| Crystal | Space group | Theory | Result | experiment |
|---|---|---|---|---|
| tetragonal Na3PS4 | - | BLYP | mean atomic volume 23.4 Å³/atom | volume = 21.44 Å³/atom (300 K, diffraction) |
| Ni2Mo3O8 | P63mc | PBEsol | a 5.721 Å; cell parameter along the c axis 9.681 Å | a = 5.757, c = 9.88 Å (300 K, powder diffraction) |
| Tl2Te | #15 | HSE06+D3 | computed min. direct gap 0.62 eV | - |
| B2 YIr | Pm-3m | revPBE | magnetic moment 0.00 Bohr magnetons per atom | - |